First-principles data

crystal; symmetry; case; theory; remark; result; expt.
Ba4LaRu3O12 (barium lanthanum ruthenium oxide); C2/m; -; DFT-r2SCAN; -; volume 15.2 Å³/atom; -
Ag2Cr2SnS6 (silver chromium tin sulfide); C2/m; at 600 K; DFT-r2SCAN; -; "median mean free path of heat carriers 12 nm; median phonon group velocity (heat-carrying modes) 2.7 km/s; median lifetime of the phonons responsible for heat conduction 4.6 ps"; -
CuP2O6 (copper metaphosphate); C2/c; -; DFT-r2SCAN; -; "max. phonon frequency 1362 1/cm; highest Γ-point LO phonon wavenumber 1350 1/cm; average phonon wavenumber 520 1/cm; Debye characteristic temperature from the first moment of the phonon spectrum 997 K; largest frequency gap in the phonon band structure 113 1/cm; zero-point energy 96.7 meV per atom"; -
BaGaSnH (barium gallium tin hydride); P3m1; -; DFT-r2SCAN; -; heat of formation -0.62 eV atom⁻¹; -
Ba2MgO3 (barium magnesium oxide); C2/c; at 300 K; DFT-r2SCAN; -; "frequency at which the normalised accumulated lattice thermal conductivity for 100 nm crystallites reaches 50% 53 1/cm; frequency at which the normalised accumulated lattice thermal conductivity for 100 nm crystallites reaches 90% 332 1/cm"; -
Ba3ThSe7 (barium thorium selenide); Imm2; -; r2SCAN+rVV10; -; "root mean square displacement (RMSD) of Se along the crystallographic a axis at 298 K 0.111 Å; root-mean-square displacement of selenium atoms along b at 298 K 0.112 Å; rms displacement of Se along c at 298 K 0.115 Å"; -
fcc nickel; -; at 300 K; DFT-r2SCAN; "metallic, and in good metals electrons carry most of the heat; the lattice part leaves out scattering by electrons, so may be too high"; "carrier thermal conductivity LσT at 300 K calculated with PBEsol 430 W/m·K; κ_lat 40 W/m·K; phonon thermal conductivity of the isotopically pure crystal 50 W/m·K; κ_lat (grain size 100 nm) 31 W/m·K; lattice thermal diffusivity 11 mm²/s; isochoric heat capacity per unit volume 3.60 MJ/(m³ K); heat-capacity-weighted phonon–phonon linewidth in per cent of frequency 0.59"; thermal conductivity 90.7 W/(m K) (300 K)
BiCoTeO6; P-31c; -; r2SCAN+U; -; "F_vib including zero-point energy at 50 K 72 meV per atom; F_vib including zero-point energy at 100 K 70 meV per atom; F_vib including zero-point energy at 200 K 61 meV per atom; F_vib including zero-point energy at 298 K 45 meV per atom; F_vib including zero-point energy at 600 K -37 meV per atom; F_vib including zero-point energy at 1000 K -202 meV per atom"; -
W2NiB2 (tungsten nickel boride); Immm; -; HSE06+SOC; -; "intrinsic Seebeck coefficient at 300 K -6 uV/K; intrinsic Seebeck coefficient at 600 K 1 uV/K; intrinsic Seebeck coefficient at 900 K 9 uV/K"; -
NaCdAs (sodium cadmium arsenide); Pnma; electrons as charge carriers; r2SCAN+SOC; The undoped crystal's own electrons and holes change the coefficient by 10 μV/K or more up to 10¹⁸ per cm³ at 600 K and up to 10¹⁹ at 900 K, and the second set's often at heavier doping and lower temperature too. Those values hang on the gap, and on giving electrons and holes the same relaxation time. r2SCAN can close a real gap. HSE06 gives these bands a gap of 0.14 eV; "Seebeck coefficient at 900 K and a carrier concentration of 1e+18 cm⁻³ -87 uV/K; Seebeck coefficient at 900 K and a carrier concentration of 1e+19 cm⁻³ -102 uV/K"; -
AlSiP; R3m; -; DFT-r2SCAN; signs depend on the cell's orientation; "NLO coefficient d33 -44.3 pm/V; NLO coefficient d31 4.92 pm/V; NLO coefficient d22 -1.07 pm/V"; -
NaNbS6 (sodium niobium sulfide); Cc; -; DFT-r2SCAN; -; "rms atomic displacement of sodium per Cartesian direction at 298 K 0.195 Å; rms atomic displacement of niobium per Cartesian direction at 298 K 0.105 Å; rms atomic displacement of sulfur per Cartesian direction at 298 K 0.131 Å"; -
MnSO4·5H2O; P-1; -; r2SCAN+U+rVV10 and HSE06; -; highest polar longitudinal optical phonon frequency 3713 1/cm; -
MgPdSn; F-43m; -; DFT-r2SCAN; -; "unscreened plasma energy ħω_pl 7.6 eV; rms Fermi velocity 1.05 ×10⁶ m/s; ω_log 13 meV; coupling-weighted RMS phonon energy 16 meV; product λ⟨ω²⟩ of electron-phonon coupling strength and mean-square phonon energy 89 meV²; phonon energy ħω where cumulative λ(ω) reaches λ/2 14 meV"; -
pyrargyrite (silver thioantimonite); -; -; DFT-r2SCAN; -; "E_hull 9 meV per atom; E_coh per atom 3.07 eV atom⁻¹; density 5.63 g cm⁻³; SOC-corrected formation energy -0.204 eV atom⁻¹"; density 5.8506 g/cm³ (pyrargyrite, 299 K, X-ray density), formation enthalpy -141 kJ/mol, or -0.209 eV per atom (at 298 K, by electromotive force measurements)
Zn2Sn2As3N; C2; at 600 K; DFT-r2SCAN; -; "median mean free path of heat carriers 61 nm; median phonon group velocity (heat-carrying modes) 2.3 km/s; median lifetime of the phonons responsible for heat conduction 22 ps"; -
GeSeS; P21/c; electrons as charge carriers; r2SCAN+SOC; -; "peak thermoelectric power factor per relaxation time at 300 K 6.9 ×10¹⁰ W/(m K² s); peak thermoelectric power factor per relaxation time at 600 K 18 ×10¹⁰ W/(m K² s); peak thermoelectric power factor per relaxation time at 900 K 31 ×10¹⁰ W/(m K² s)"; -
Nd2(C3H2O6)3·6H2O; R32; -; r2SCAN+rVV10 and r2SCAN; -; "wavenumber of the most intense Raman band 3329 1/cm; percent area of the most intense Raman band 10; Raman scattering efficiency of the most intense mode 34 ×10⁻⁹ per cm per sr; total Raman scattering efficiency 330 ×10⁻⁹ per cm per sr; average ion-clamped dielectric constant 2.37"; -
SrY2GeN4; Cmcm; -; r2SCAN+SOC; -; intrinsic Seebeck coefficient at 900 K with DOS scattering -810 uV/K; -
DyCuS2; Pnma; at 300 K; DFT-r2SCAN; -; "κ_lat 2.1 W/m·K; phonon thermal conductivity of the isotopically pure crystal 2.1 W/m·K; κ_lat (grain size 100 nm) 1.4 W/m·K; lattice thermal diffusivity 1.1 mm²/s; isochoric heat capacity per unit volume 1.87 MJ/(m³ K); heat-capacity-weighted phonon–phonon linewidth in per cent of frequency 4.8"; -
AgBiSCl2; Cmcm; -; r2SCAN+SOC; The undoped crystal's own electrons and holes change the coefficient by 10 μV/K or more up to 10¹⁹ per cm³ at 900 K, and the second set's often at heavier doping and lower temperature too. Those values hang on the gap, and on giving electrons and holes the same relaxation time. r2SCAN usually makes a gap too narrow. HSE06 gives these bands a gap of 1.55 eV; "intrinsic carrier concentration at 600 K 1.9e+16 cm^-3; intrinsic carrier concentration at 900 K 7.9e+17 cm^-3"; -
Al2Sn2S5 (aluminum tin sulfide); Pna21; -; DFT-r2SCAN; -; "maximum longitudinal piezoelectric stress coefficient 0.78 C/m2; longitudinal piezoelectric d constant maximised over direction 19.9 pC/N; max. piezo charge constant d (shear mode) 24.2 pC/N; magnitude of the hydrostatic piezoelectric coefficient d_h 6.2 pC/N; maximum longitudinal piezoelectric voltage coefficient 93.6 mV m/N; largest electromechanical coupling k_t² 5.9 %"; -
RhSi; P21/c; -; HSE06+SOC; -; "300 K conductivity-to-relaxation-time ratio (undoped) 25 ×10¹⁸ per Ω m s; 600 K conductivity-to-relaxation-time ratio (undoped) 27 ×10¹⁸ per Ω m s; 900 K conductivity-to-relaxation-time ratio (undoped) 31 ×10¹⁸ per Ω m s"; -
BaSr2Sb2 (barium strontium antimonide); P-3m1; -; r2SCAN+rVV10 and r2SCAN; -; "α_e 1.55; electron polaron binding energy E_p 26 meV; electron-polaron mass m_pol 0.81 m0; hole–LO-phonon Fröhlich coupling α_h 2.02; hole polaron stabilization energy 35 meV; effective mass of the hole polaron 1.4 m0"; -